{"formula": "ordered Ga0.25Al0.75N", "sg": "Amm2, no. 38", "case": "(001) biaxial strain, ε = -1.5%", "xc": "GGA-PBEsol", "volume [A^3/atom]": 10.5}
{"formula": "Pt2ZnCu5", "sg": "I4/mmm, no. 139", "xc": "vdW-DF-cx", "mean density of states in a window of roughly ±0.2 eV centred on EF [states/eV per atom]": 0.228}
{"formula": "Fe2Co", "sg": "P-3m1", "case": "-1.5% biaxial strain in the (0001) plane", "xc": "PET-OMat-S (machine-learned potential)", "remark": "without LO-TO splitting", "highest phonon wavenumber at q = 0 (without LO–TO splitting) [1/cm]": 289}
{"formula": "Si2C3", "sg": "I-4m2", "case": "at 5 GPa", "xc": "MEAM (force field)", "volume [A^3/atom]": 8.9}
{"formula": "Sc2CH2", "sg": "P-3m1", "case": "-0.5% biaxial strain in the (0001) plane", "xc": "r²SCAN+rVV10", "volume [A^3/atom]": 10.6}
{"formula": "Cu2CdSiO4", "sg": "C2/m, no. 12", "case": "at the lattice parameters of Cu2ZnSiO4", "xc": "r²SCAN", "total (electronic + ionic) dielectric constant": 9.6}
{"formula": "GeF4", "sg": "I-43m, no. 217", "case": "at a pressure of 6 GPa", "xc": "vdW-DF-cx", "volume [A^3/atom]": 12.8, "measured": "GeF4 (I-43m) at ambient pressure: volume = 16.50 Å³/atom (diffraction)"}
{"formula": "HfZrTa2V4Ge4", "sg": "I4mm, no. 107", "xc": "HISS", "mean density of states in a window of roughly ±0.4 eV centred on EF [states/eV per atom]": 0.303}